Computed values

- Hg$_{4}$MgSe$_{2}$Te$_{3}$ [C2/m]: PBEsol heat of formation -0.24 eV per atom
- O$_{6}$Pb$_{2}$WZn [Fm$\bar{3}$m], keeping the Ba$_{2}$ZnWO$_{6}$ lattice: r2SCAN CBM effective mass 1.39 m_0
- CoNiAgCu [Pmm2]: r2SCAN (remark: without LO-TO splitting) ω$_{max}$(Γ) 263 cm^-1
- KRb3Li4Te4 [P-1]: HSE06 cell volume per atom 31.9 Å³/atom
- B$_{4}$Co$_{2}$Mn [Immm]: PET-OMat-S (machine-learned potential) isotropic shear modulus μ (Hill approximation) 145.9 GPa, aggregate Young's modulus Y (VRH) 372.6 GPa, Poisson's ratio (Voigt–Reuss–Hill average) 0.277, polycrystalline P-wave velocity 8.384 km/s, transverse wave speed c$_{T}$ in a polycrystalline solid 4.657 km/s, Debye temperature (elastic) 784.8 K
- L12 Al$_{3}$U: PBEsol density of electronic states g(E) within roughly 0.4 eV on either side of the Fermi level 1.419 states/eV per atom, isotropic shear modulus μ (Hill approximation) 70.02 GPa, aggregate Young's modulus Y (VRH) 168.3 GPa, largest single-site spin moment (m$_{max}$) 1.878 μ_B, Poisson's ratio (Voigt–Reuss–Hill average) 0.202, polycrystalline P-wave velocity 5.167 km/s
- Ni$_{12}$Si$_{7}$Ti$_{2}$ [P$\bar{3}$]: MACE-MPA-0 (machine-learned potential) (remark: without LO-TO splitting) ω$_{max}$(Γ) 384 cm^-1
- As$_{3}$LiO$_{8}$ [C2/m]: MACE-MPA-0 (machine-learned potential) isotropic shear modulus μ (Hill approximation) 32.92 GPa, aggregate Young's modulus Y (VRH) 79.90 GPa, Poisson's ratio (Voigt–Reuss–Hill average) 0.213, polycrystalline P-wave velocity 4.760 km/s, transverse wave speed c$_{T}$ in a polycrystalline solid 2.873 km/s, Debye temperature (elastic) 407.7 K
- NaNbWO6 [P-421m], +0.5% biaxial strain in the (001) plane: PBEsol (remark: doubtful) CBM effective mass 0.85 m_0
- MAX-phase V2GaC, +1% biaxial strain in the (0001) plane: PBEsol+DMFT largest lasting magnetic moment of any d shell in the paramagnetic regime 0.159 μ_B, largest instantaneous d-shell magnetic moment 1.798 μ_B, effective mass enhancement 1.212
- YbNiIn2 [Cmcm]: MACE-MPA-0 (machine-learned potential) cell volume per atom 21.6 Å³/atom [lab value: volume = 21.08 Å³/atom (diffraction)]
- Al$_{2}$Sc [P6/mmm]: HSE06 computed E$_{g}$ 0.00 eV [lab value: Al2Sc (C15 (Cu2Mg type), Fd-3m): band gap = 0 eV (a metal, no gap)]
- cubic CaSiO3 perovskite [Pm-3m]: HSE06 lattice parameter a 3.570 Å, density 4.240 g cm⁻³, nearest-neighbor distance averaged over all atoms 1.933 Å, shortest Si–neighbor distance in the first coordination shell 1.785 Å, maximum distance from Si to its first-shell neighbors 1.785 Å [lab value: density = 4.25 g/cm³ (perovskite)]
- NbO$_{8}$Si$_{3}$ [Cmmm]: MACE-MPA-0 (machine-learned potential) lowest zone-center optical phonon frequency (negative if imaginary) -364.2 cm^-1
- AtHg [Fm$\bar{3}$m]: LDA cell volume per atom 33.3 Å³/atom
- Ag$_{4}$Au$_{3}$Si [P4/mmm], P = 9 GPa: r2SCAN lattice parameter a 2.806 Å, cell length c 16.36 Å, density 13.54 g cm⁻³, nearest-neighbor distance averaged over all atoms 2.788 Å, mean first-shell distance ⟨R⟩ for the Ag site 2.875 Å
- O$_{4}$SeZn [I4$_{1}$/a], uniaxially strained by +0.75% along [100]: HSE06+D3(BJ) computed E$_{g}$ 4.10 eV
- Co$_{3}$Fe$_{2}$MnNi$_{2}$ [P$\bar{4}$m2]: MS-B86bl (remark: not the ground state) computed E$_{g}$ 0.00 eV
- Ba5In [P4/mmm]: PET-OMat-S (machine-learned potential) cell volume per atom 56.1 Å³/atom
- cubic CaF$_{2}$, uniaxially strained by +0.5% along [111]: TASK CBM effective mass 2.23 m_0
- GeInTe$_{3}$ [P$\bar{3}$1m]: evGW0@r2SCAN computed E$_{g}$^dir 1.250 eV
- As$_{4}$Hf$_{2}$Ni$_{4}$Zr [I$\bar{4}$2m]: TM computed E$_{g}$^dir 0.835 eV
- Co$_{4}$Cr$_{3}$Fe [P2$_{1}$/m]: PET-OMat-S (machine-learned potential) isotropic shear modulus μ (Hill approximation) 124.6 GPa, aggregate Young's modulus Y (VRH) 309.9 GPa, largest normal-mode wavenumber at the simulation cell's Brillouin-zone center 317.2 cm^-1, energy difference ΔE with respect to the Fmm2 ordered configuration -4.881 meV atom⁻¹, Poisson's ratio (Voigt–Reuss–Hill average) 0.243, polycrystalline P-wave velocity 6.487 km/s
- BiNaO$_{6}$SnSr [F$\bar{4}$3m]: MS0 cell volume per atom 13.9 Å³/atom